Calculated properties

Compound  Space group  System  Functional  Remark  Result  measured
K$_2$Fe$_2$AlGaH$_{12}$  C2, monoclinic  (001) in-plane biaxial strain of +3%  r²SCAN  -  lattice parameter a 12.85 angstrom; cell length b 7.663 angstrom; unit cell dimension c 4.254 angstrom; mass density 2.552 g/cc; mean nearest-neighbour (NN) spacing 1.709 angstrom; shortest Al nearest-neighbour distance 1.792 angstrom  -
V$_2$Fe intermetallic  P$\bar{3}$m1, trigonal  -  GGA-PBEsol  -  V/N 11.7 Å^3/atom  -
TiZr6Bi  P-3  -  MACE-MPA-0 (machine-learned potential)  -  V/N 22.7 Å^3/atom  -
InNbO4  P2/c  -  GGA-PBEsol  -  directionally averaged hole effective mass (harmonic mean) 1.947 m_0  -
ScRh$_4$Al$_3$ intermetallic  R$\bar{3}$m, rhombohedral  -  r2SCAN+SOC  -  ΔH$_f$ -1.16 eV/atom  -
ZrTiFe$_2$Ir$_2$Ga$_2$  P$\bar{4}$m2, tetragonal  -  LDA  doubtful: it includes the strain energy of another functional's geometry  ΔH$_f$ -0.61 eV/atom  -
titanium zirconium carbide (Ti$_4$ZrC$_4$)  I4/m, tetragonal  -  GGA-PBEsol  -  ΔH$_f$ -0.87 eV/atom  -
C$_{34}$H$_{54}$Se$_2$  P$\bar{1}$, triclinic  -  LDA  doubtful  CBM effective mass 6.48 m_0  -
Sc$_5$AuAg$_4$ intermetallic  P4/mmm, tetragonal  -  HSE  -  lowest zone-centre optic mode frequency (negative when imaginary) 47.17 1/cm  -
PtCo$_2$Cu$_2$Al$_5$ intermetallic  C2/m, monoclinic  -  MACE-MPA-0 (machine-learned potential)  -  lowest zone-centre optic mode frequency (negative when imaginary) 80.27 1/cm  -
GeAs$_4$S$_7$  P$\bar{3}$m1, trigonal  same cell size and shape as GeSb$_4$S$_7$  HSE  doubtful  directionally averaged hole effective mass (harmonic mean) 0.945 m_0  -
L10 FePd  P4/mmm  spins up-up-down  GGA-PBEsol  -  net magnetic moment μ 0.53 μ_B/atom  Fe0.5Pd0.5 (alloy, Fm-3m): saturation moment per atom 1.604 μB
C$_2$N$_2$  Pbca, orthorhombic  -  HSE06+D3  doubtful: the cell may not be fully relaxed  CBM effective mass 2.16 m_0  -
C$_4$H$_5$N$_3$Se$_5$  P$\bar{1}$, triclinic  -  LDA  doubtful  CBM effective mass 1.53 m_0  -
C$_4$H$_{10}$  P2$_1$/c, monoclinic  -  MGGAC  doubtful  CBM effective mass 1.96 m_0  -
sodium lithium cobalt hydride (Na$_2$LiCoH$_6$)  Fm$\bar{3}$m, cubic  -  GGA-PBEsol  -  ΔH$_f$ -0.31 eV/atom  -
Mn6Te5S  R3  -0.8% uniaxial strain along [11-20]  HISS  -  net magnetic moment μ 0.00 μ_B/atom  -
CdAl2O4  Imma  on the lattice of CdFe2O4  GGA-PBEsol  -  CBM effective mass 0.27 m_0  -
CrB3  R-3m  on the lattice of VB3  r²SCAN  -  computed E$_{gap}$ 0.00 eV  -
BeCu$_2$SiS$_4$  Ama2, orthorhombic  -  r²SCAN  -  directionally averaged hole effective mass (harmonic mean) 0.879 m_0; energy relative to the ordered I$\bar{4}$2m structure -1.492 meV atom⁻¹  -
Co$_4$Pt$_3$Mn$_2$ intermetallic  C2/m, monoclinic  (001) in-plane biaxial strain of -1.2%  GGA-PBEsol  -  lattice parameter a 10.91 angstrom; cell length b 3.604 angstrom; unit cell dimension c 5.970 angstrom; mass density 13.84 g/cc; mean nearest-neighbour (NN) spacing 2.507 angstrom; shortest Pt nearest-neighbour distance 2.566 angstrom  -
AlInBAs3  Pm, No. 6  ordered Pm structure with 56% unlike-atom pairs  r²SCAN  -  energy relative to the P3m1 ordering with 33% unlike pairs -48.53 meV atom⁻¹  -
Zr$_4$SnC$_2$Se  P$\bar{6}$m2, hexagonal  -  GGA-PBEsol  -  lowest zone-centre optic mode frequency (negative when imaginary) 75.84 1/cm  -
PbSi$_5$Se$_8$  C2/m, monoclinic  -  r2SCAN+rVV10  -  D(E) averaged from about 0.4 eV below to about 0.4 eV above E$_F$ 0.258 states/eV per atom  -
Po$_3$AsP  P2/c, monoclinic  (100) in-plane biaxial strain of +0.75%  SCAN+rVV10  -  V/N 28.4 Å^3/atom  -
Ge$_2$SnSSe$_2$  P$\bar{3}$m1, trigonal  -  r²SCAN  -  mass density 5.494 g/cc; mean nearest-neighbour (NN) spacing 2.804 angstrom; lattice parameter a 4.005 angstrom; unit cell dimension c 9.877 angstrom; mean bond length between the Ge site and its 6 nearest neighbours 2.779 angstrom  -
potassium yttrium indium chloride (KYIn$_2$Cl$_6$)  R3, rhombohedral  [1$\bar{1}$00]–[0001] shear strain: +4.5%  SCAN  doubtful  directionally averaged hole effective mass (harmonic mean) 4.032 m_0  -
Ti4Mn  I4/m  -  WC  -  computed E$_{gap}$ 0.00 eV  -
CuSiF6  P-1  -  SevenNet-l3i5 (machine-learned potential)  -  lowest zone-centre optic mode frequency (negative when imaginary) 109.7 1/cm  -
Li2RbBrCl2  Immm, No. 71  under uniaxial strain of -0.8% in the [010] direction  TASK  -  computed smallest valence-to-conduction band gap at the same k-point 8.248 eV  -
KRuO3  P21/c  -0.5% biaxial strain in the (001) plane  r²SCAN  -  V/N 19.1 Å^3/atom  -
cubic K$_2$TeBr$_6$  -  under uniaxial strain of -3% in the [001] direction, other dimensions fixed  evGW@r2SCAN  -  computed smallest valence-to-conduction band gap at the same k-point 4.018 eV  -